DFT results

VNbO4 [Cmmm]; DFT (LDA); magnetic moment 0.30 μB/atom
Al₂Ni₃Mn [P4/mmm]; DFT-PBEsol; magnetic moment 0.68 μB/atom
NiFeB₂ [Amm2], (001)-plane biaxial strain: +1%; DFT (LDA); magnetic moment 0.26 μB/atom
Ni₂RhFe [P3m1]; RPBE; magnetic moment 1.20 μB/atom
Fe₂RuLaO₆ [R3]; DFT-PBE (remark: doubtful); magnetic moment 0.10 μB/atom
FeB-type manganese monoboride [Pnma], pressure: 1.5 GPa; DFT-PBEsol; magnetic moment 0.89 μB/atom; vs experimental value: MnB (Pnma) at ambient pressure: saturation moment per atom 0.96 μB (extrapolated to 0 K)
InSbNi2O6 [R3], +2% biaxial strain in the (0001) plane; DFT-r2SCAN; magnetic moment 0.00 μB/atom
lithium iron phosphate [I-4], (001)-layered antiferromagnetic order; DFT-PBEsol; magnetic moment 0.00 μB/atom; vs experimental value: LiFePO4 (orthorhombic olivine, Pnma): saturation moment per atom 0.6286 μB (single crystal, in a saturating field, 5 K, pulsed-field magnetization)
Mn2NiGaN [P4/mmm], +1.8% shear strain between [001] and [100]; DFT-PBEsol; magnetic moment 0.66 μB/atom
Pb₂Co₃Fe₃C₂ [Pmmm]; DFT (LDA); magnetic moment 0.06 μB/atom
Ni₂CdCl₆, two-dimensional (2D) nanosheet, keeping the MnNi₂Cl₆ lattice; DFT-PBEsol; magnetic moment 0.44 μB/atom
Cd₃Ni₇Sr₂O₁₄ [C2/m]; PBE+U; magnetic moment 0.00 μB/atom
AgCrSe2 [R3m], spins ferromagnetic; HSE03; magnetic moment 0.75 μB/atom; vs experimental value: AgCrSe2 (hexagonal delafossite-type, polar R3m): saturation moment per atom 0.7 μB (single crystal, in a saturating field, pulsed-field magnetization)
MnMoB₂ [I4₁md]; LAK; magnetic moment 0.67 μB/atom
GaMn₃Li₂O₈ [R-3m], strained +0.75% in shear between [11-20] and [0001]; DFT-PBEsol; magnetic moment 0.57 μB/atom
V₂MnCoO₇ [C2]; DFT-PBEsol; magnetic moment 0.70 μB/atom